HSE06@PBE gives La2S3 (Pnma) a calculated band gap of 1.72 eV. Experiment gives La2S3 (phase not stated) a band gap of 2.77 eV.
DFT (LDA) gives TaSnS2Se2 (P2/m) a calculated band gap of 0.00 eV.
DFT (r2SCAN) predicts that B2NP (R3m) has a calculated band gap of 0.39 eV.
DFT (LDA) gives a free-standing 2D crystal of MgSn3O4 (Amm2) (2 layers) a calculated band gap of 1.45 eV.
PW91 gives the (11-20) surface of Al2PAs (R3m) (5.9 Å film) a calculated band gap of 0.31 eV.
DFT-PBE predicts that the (11-20) surface of MgGeN2 (P3m1) (8.1 Å film) has a calculated band gap of 0.71 eV. As measured, MgGeN2 (Pna21) has a band gap of 4.28 eV (film, optical transmittance).
HSE06@PBE predicts that α-PbO2-type germanium(IV) oxide has a calculated band gap of 3.75 eV. When GeO2 (amorphous) is measured, the optical gap is 5.6 eV (absorption edge, fused glass).
PW91 predicts that SnGe3O8 (C2) has a calculated band gap of 2.36 eV.